{"formula": "K₂SnBr₄", "sg": "C2/m, no. 12", "xc": "PBEsol", "volume [Å³ per atom]": 34}
{"formula": "Hf₆Ir₅Rh", "sg": "P1̄, no. 2", "xc": "optB88-vdW", "density of states within about 0.4 eV of the Fermi level [states/eV per atom]": 0.471}
{"formula": "Sc₅AgS₈", "sg": "F4̄3m, no. 216", "xc": "PBEsol", "formation energy [eV per atom]": -1.7}
{"formula": "ordered RbSbS₀.₅Se₁.₅", "sg": "P1, no. 1", "case": "Br replacing Se (site 2 of 3), 1 of 12 replaced", "xc": "r²SCAN0", "calculated widest gap near the Fermi level [eV]": 2.401, "calculated gap between filled and empty levels [eV]": 2.401, "net spin moment of the cell [μB]": 1, "largest spin moment on one atom [μB]": 0.321}
{"formula": "NiCuIn₄", "sg": "P4/mmm, no. 123", "xc": "PBEsol", "remark": "without LO-TO splitting", "highest zone-center phonon frequency [cm⁻¹]": 196}
{"formula": "Zr₃Au₃Cu₂", "sg": "P6̄2m, no. 189", "case": "(101̄0) surface plane, 5.9 Å thick film", "xc": "PBEsol", "surface energy [J/m²]": 2.2}
{"formula": "AgGaP2Se6", "sg": "P-31c", "xc": "rev-vdW-DF2", "volume [Å³ per atom]": 24, "lab value": "volume 23.44 Å³/atom (diffraction)"}
{"formula": "Mg8Au3Sn2", "sg": "Cmmm", "xc": "PBEsol", "lowest optical phonon at the zone centre (negative if imaginary) [cm⁻¹]": 44.02}